Simulation summary

Compound & Symmetry & Case & Theory & Result & experimental value \\
\hline
SbGaBr6 & R-3, #148 & - & MVS & calculated band gap 1.99 eV & - \\
tetragonal scheelite BiVO4 & I41/a & +0.8% biaxial strain in the (001) plane & r2SCAN & mean atomic volume 12.8 Å^3/atom & unstrained BiVO4 (Pbcn): volume = 13.51 Å³/atom (diffraction) \\